DFT results

Compound, Symmetry, Case, Theory, Volume per atom [Å³/atom], measured
Ba2BiNbO6, P4/mmm, -, MACE-MPA-0 (machine-learned potential), 16.4, -
AsI3, "R-3, no. 148", -1% uniaxial strain along [1-100], PET-MAD-S 1.6+D3(BJ) (machine-learned potential), 37.5, unstrained AsI3 (R-3): volume = 40.19 Å³/atom (diffraction)
Sr2NbZrO6, "P4/mmm, no. 123", -, AM05, 13.6, -
GaAl2B2N5, R3m, -1.2% uniaxial strain along [0001], DFT (PBE), 8.9, -
SnO2, "P4_2/nmc, no. 137", -, DFT (PBE), 12.2, SnO2 (P42/mnm): volume = 11.92 Å³/atom (diffraction)
ordered Si0.375Ge0.625, "P-43m, no. 215", -, GFN1-xTB (tight binding), 23.4, -
Ca3MnReSe7, "I4mm, no. 107", -, DFT (PBEsol), 24.1, -
WP2, C2/m, +1% biaxial strain in the (100) plane, PET-OMat-S (machine-learned potential), 15.1, unstrained WP2 (C2/m): volume = 14.60 Å³/atom (diffraction)
MoSeTe, "P-6m2, no. 187", -2% biaxial strain in the (0001) plane, rev-vdW-DF2, 22.1, -
ordered MoS0.75Te1.25, "Pm, no. 6", -1.5% biaxial strain in the (001) plane, PET-OMAD-S+D3(BJ) (machine-learned potential), 20.3, -
Ni6Si2Ge, "P-6, no. 174", at 15 GPa, DFT (PBEsol), 10.3, -
NbZrO4, "P4/mmm, no. 123", -, DFT (PBEsol), 10.5, -
KLaCrO4, "I4mm, no. 107", -, MACE-MPA-0 (machine-learned potential), 13.5, -
MgGeO3, "C2/c, no. 15", -, optB88-vdW, 12.3, "volume = 10.88 Å³/atom (293 K, diffraction)"
CdCl2, "R-3m, no. 166", -, DFT (LDA), 23.1, volume = 24.94 Å³/atom (diffraction)
ordered Na2Se0.25S0.75, "Pm-3m, no. 221", -, AM05, 24.3, -
Sr4As2O, "I4/mmm, no. 139", +3% uniaxial strain along [110], PET-OMAD-S (machine-learned potential), 27.1, -
HgZn7Se4S4, "Pm, no. 6", -, DFT (PBE), 22.7, -
ScInO3, P63/mmc, -, DFT (PBEsol), 12.9, -
Mn3RuGe4, "R3, no. 146", at 4 GPa, PET-OMat-S (machine-learned potential), 13.6, -
ordered Ga0.5Al0.5N, "P-6m2, no. 187", -, DFT (PBEsol), 10.5, -
PtAgCuAl, "Pmmm, no. 47", -, DFT (PBEsol), 14.2, -
PdNiGe, "P6_3/mmc, no. 194", -, MACE-MPA-0 (machine-learned potential), 13.8, -
ordered InP0.8As0.2, "R3m, no. 160", -, GFN1-xTB (tight binding), 26.9, -